Simulation summary

compound  space group  experimental value  theory  remark  net moment [μB/atom]
Ni3S2  R32  -  r2SCAN+rVV10  -  0.00
tolbachite (copper(II) chloride)  -  -  MS2  in its own antiferromagnetic order  0.00
siderite (FeCO3)  R-3c  -  optB86b-vdW  in its own antiferromagnetic order  0.00
GdMnO3 (gadolinium manganite)  Pnma  -  optB86b-vdW  -  0.60
GdNi  Cmcm  saturation moment per atom 3.6 μB (orthorhombic CrB type, earlier magnetization measurement)  GGA-PBEsol  in its own antiferromagnetic order  0.00
Ni2ZrAl  Fm-3m  -  vdW-DF3-opt2  -  0.00
Cu2MnAl Heusler alloy  -  saturation moment per atom 1 μB (extrapolated to 0 K)  revPBE+D3  -  0.86
corundum-type vanadium sesquioxide  R-3c  -  r2SCANh  in its own antiferromagnetic order  0.00